Simulation summary

HSE03 run on RbCuTe [P63/mmc], on the lattice of KCuTe finished: computed band gap = 1.7 eV
r2SCAN run on HfInIr2 [#225] finished: density of states within about 0.2 eV of the Fermi level = 0.913 states/eV per atom, mean Fermi velocity = 3.311 10⁵ m/s
PBEsol run on CuF6LiSr [#149], +2.25% uniaxial strain along [1-100], other dimensions held finished: lowest optical phonon at the zone centre (negative if imaginary) = 85.68 cm⁻¹
r2SCAN run on CdMgMoO6Sr [#216] finished: density = 5.781 g/cm³, mean distance to the nearest neighbour = 2.086 Å, lattice constant a = 7.820 Å, mean distance from the Cd site to its 12 nearest neighbours = 2.765 Å
HSE06 run on AgAl3Si2Y3 [#189] finished: shear modulus (Hill average) = 59.00 GPa, Young's modulus (Hill average) = 145.1 GPa, elastic constant C11 = 147.5 GPa, elastic constant C12 = 59.80 GPa, elastic constant C13 = 55.01 GPa, elastic constant C33 = 172.4 GPa
r2SCAN run on La2O4Sr [#227] finished: lowest optical phonon at the zone centre (negative if imaginary) = 60.93 cm⁻¹
SOGGA11 run on wurtzite BP [#186], -1.2% uniaxial strain along [0001] (remark: without LO-TO splitting) finished: top optical phonon = 810 cm-1; vs experiment: unstrained BP (zinc blende, F-43m): highest zone-centre phonon = 794 cm⁻¹ (300 K, Raman scattering)
PET-OMat-S (machine-learned potential) run on Ge3Pd4Pt2 [#38] finished: volume = 16 Å³/atom